First-principles data

crystal & case & functional & remark & calculated minimum vertical band gap [eV] & experiment \\
\hline
trigonal Se & - & SCAN+rVV10 & doubtful: it relaxed to a cell whose proportions differ from the given one's by over 8% & 1.253 & smallest direct gap = 1.95 eV (at an unstated temperature) \\
rosiaite (PbSb2O6) & at a pressure of 7.5 GPa & HSE06@PBE & - & 3.345 & - \\